Computed values

Within DFT-PBEsol, Ru2Co3Ni3 in P-4m2, tetragonal is found to have a density of states within about 0.2 eV of the Fermi level of 1.568 states/eV per atom, a spin polarisation near the Fermi level of -6.82 % and a largest spin moment on one atom of 1.235 μB.
GaAlNAs in Pmm2, orthorhombic (+2.25% biaxial strain in the (001) plane) was studied in r2SCAN+rVV10, where its density of states within about 0.2 eV of the Fermi level equals 0.093 states/eV per atom.
Within DFT-PBE, ReSn2S6 in P-3m1, trigonal is found to have a density of states within about 0.2 eV of the Fermi level of 0.287 states/eV per atom, a spin polarisation near the Fermi level of 38.61 % and a largest spin moment on one atom of 1.007 μB.
PtTe2 (platinum ditelluride) in P-3m1, trigonal was studied in DFT (LDA), where its density of states within about 0.2 eV of the Fermi level equals 0.428 states/eV per atom and its mean Fermi velocity equals 5.528 10⁵ m/s.
FeSe in P4/nmm (-0.5% biaxial strain in the (001) plane) was studied in rev-vdW-DF2 (remark: doubtful), where its density of states within about 0.2 eV of the Fermi level equals 0.765 states/eV per atom, its mean Fermi velocity equals 2.462 10⁵ m/s, its energy relative to the unstrained cell equals 0.512 meV/atom and its mean in-plane stress, positive in tension equals -0.752 GPa.
Ga3AsBi2 in Imm2, orthorhombic was studied in DFT-PBEsol, where its density of states within about 0.2 eV of the Fermi level equals 0.071 states/eV per atom.
Co (cobalt metal) in Im-3m, cubic was studied in DFT (LDA), where its density of states within about 0.2 eV of the Fermi level equals 1.558 states/eV per atom, its mean Fermi velocity equals 2.935 10⁵ m/s, its spin polarisation near the Fermi level equals -79.88 % and its largest spin moment on one atom equals 1.627 μB. As measured, Co (Im-3m) has an ordered moment of 1.7 μB (film, for Co).
D03 TaW3 was studied in DFT (LDA), where its density of states within about 0.2 eV of the Fermi level equals 0.384 states/eV per atom and its mean Fermi velocity equals 8.027 10⁵ m/s.
Within vdW-DF-C09, IrO2 (iridium(IV) oxide) in P4_2/mnm, tetragonal (+1.5% biaxial strain in the (001) plane, other dimensions held) is found to have a density of states within about 0.2 eV of the Fermi level of 0.500 states/eV per atom, an energy relative to the unstrained cell of 9.191 meV/atom and a mean in-plane stress, positive in tension of 8.539 GPa.
Within revPBE, VMoN2 in P3m1, trigonal (-1.5% biaxial strain in the (0001) plane) is found to have a density of states within about 0.2 eV of the Fermi level of 0.380 states/eV per atom.
V2C (vanadium hemicarbide) in P-3m1, trigonal (on the lattice of Nb2C) was studied in AM05, where its density of states within about 0.2 eV of the Fermi level equals 0.848 states/eV per atom and its mean Fermi velocity equals 1.851 10⁵ m/s.
Within DFT-PBEsol, TaNbP2 in P-6m2 (+2.25% biaxial strain in the (0001) plane, other dimensions held) (remark: doubtful) is found to have a density of states within about 0.2 eV of the Fermi level of 0.195 states/eV per atom.
Within DFT-PBE, Na4Zn2CS2 in P4/mmm, tetragonal is found to have a density of states within about 0.2 eV of the Fermi level of 0.299 states/eV per atom.
Ni2AlAs in Pmc2_1, orthorhombic (-3% biaxial strain in the (010) plane) was studied in DFT-PBE, where its density of states within about 0.2 eV of the Fermi level equals 0.387 states/eV per atom, its energy relative to the unstrained cell equals 14.38 meV/atom and its mean in-plane stress, positive in tension equals -5.737 GPa.
MoTiTe4 in P4/mmm (+1.5% biaxial strain in the (001) plane, other dimensions held) was studied in DFT-PBEsol, where its density of states within about 0.2 eV of the Fermi level equals 1.090 states/eV per atom, its spin polarisation near the Fermi level equals 9.69 %, its largest spin moment on one atom equals 1.381 μB, its energy relative to the unstrained cell equals 4.594 meV/atom and its mean in-plane stress, positive in tension equals 2.252 GPa.
Within DFT-PBEsol, a two-dimensional (2D) nanosheet of MoSnSe4 is found to have a density of states within about 0.2 eV of the Fermi level of 0.550 states/eV per atom.
NiSi (nickel monosilicide) in P4/mmm, tetragonal was studied in DFT (LDA), where its density of states within about 0.2 eV of the Fermi level equals 0.396 states/eV per atom.
Within PBE+rVV10L, a sheet of WReS4 (-1% uniaxial strain in its plane, at right angles to a shortest lattice vector) is found to have a density of states within about 0.2 eV of the Fermi level of 0.474 states/eV per atom.
ordered TiSe0.5S0.5 in P-6m2, hexagonal was studied in DFT-PBEsol, where its density of states within about 0.2 eV of the Fermi level equals 0.599 states/eV per atom and its mean Fermi velocity equals 2.416 10⁵ m/s.
Within DFT (LDA), a sheet of NbSnTe4 is found to have a density of states within about 0.2 eV of the Fermi level of 0.359 states/eV per atom.
Within DFT (LDA), HfPtTe4 in P2/m, monoclinic is found to have a density of states within about 0.2 eV of the Fermi level of 0.395 states/eV per atom.
CaMnSi in P4/nmm (+1.5% uniaxial strain along [001]) was studied in revPBE, where its density of states within about 0.2 eV of the Fermi level equals 0.656 states/eV per atom, its spin polarisation near the Fermi level equals -32.15 % and its largest spin moment on one atom equals 2.484 μB. Experimentally, unstrained CaMnSi (P4/nmm) has an ordered moment of 3.3 μB (for Mn, roughly, by neutron diffraction).
Within LAK, Ta2CSi in R-3m, rhombohedral is found to have a density of states within about 0.2 eV of the Fermi level of 0.638 states/eV per atom and a mean Fermi velocity of 5.374 10⁵ m/s.
Pd5AuSn2 in Amm2, orthorhombic (at 8 GPa) was studied in WC+SOC, where its density of states within about 0.2 eV of the Fermi level equals 0.351 states/eV per atom.